Calculated properties

| crystal | space group | system | method | remark | result | observed |
|---|---|---|---|---|---|---|
| GaAl7As8 | P-4m2 | +3% biaxial strain in the (001) plane, other dimensions held | PBEsol | - | lowest q = 0 optical phonon frequency ν_opt (minus sign if imaginary) 81.48 cm^-1 | - |
| Gd2O3 | P-4m2 | - | PBEsol | - | mean atomic volume 15.9 Å³ per atom | Gd2O3 (Ia-3): volume 15.70 Å³/atom (diffraction) |
| RuAl3Cu2 | P4mm | 1.5 GPa | PBE | - | mean atomic volume 14.1 Å³ per atom | - |
| AlBN2 | P3m1 | 2 GPa | rev-vdW-DF2 | - | (V − V0)/V0 -0.904 % | - |
| CuPt-ordered In0.5Ga0.5As | - | - | PET-OMAD-S (machine-learned potential) | without LO-TO splitting | top zone-centre optical mode 240 cm^-1 | - |
| Cd4S3Se | Pm | - | PBEsol | - | lowest q = 0 optical phonon frequency ν_opt (minus sign if imaginary) 35.64 cm^-1 | - |
| vacancy-ordered double perovskite Cs2PbCl6 | - | - | MACE-MPA-0 (machine-learned potential) | - | formation enthalpy -1.48 eV per atom | - |
| GaIn3P4 | Cm | - | PBEsol | - | calculated bandgap 0.64 eV | In0.75Ga0.25P (P63mc): band gap 1.6 eV (nanostructure, 10 K, photoluminescence assigned to band-to-band emission) |
| CoNi7Al8 | Pmmm | biaxial ε∥ = -1%, (001) plane | PBE | - | mean atomic volume 12.0 Å³ per atom | - |
| Pt3TeO6 | R3 | - | CHGNet 0.3.0 (machine-learned potential) | doubtful: it relaxed to a cell whose proportions differ from the given one's by over 8% | polycrystalline shear modulus in the Voigt-Reuss-Hill approximation 18.25 GPa; E_Hill 47.68 GPa; elastic stiffness constant C11 139.0 GPa; elastic stiffness constant C12 46.38 GPa; elastic stiffness constant C13 13.88 GPa; elastic stiffness constant C33 35.18 GPa | - |
| AlBSb2 | Amm2 | - | rVV10 | doubtful | electronic DOS in a window of about ±0.4 eV centered on the Fermi energy 0.328 states/eV per atom | - |
| Mg2Cu5 | I4/mmm | biaxial ε∥ = -1.5%, (001) plane | PBE | doubtful | strain energy 1.781 meV atom⁻¹ | - |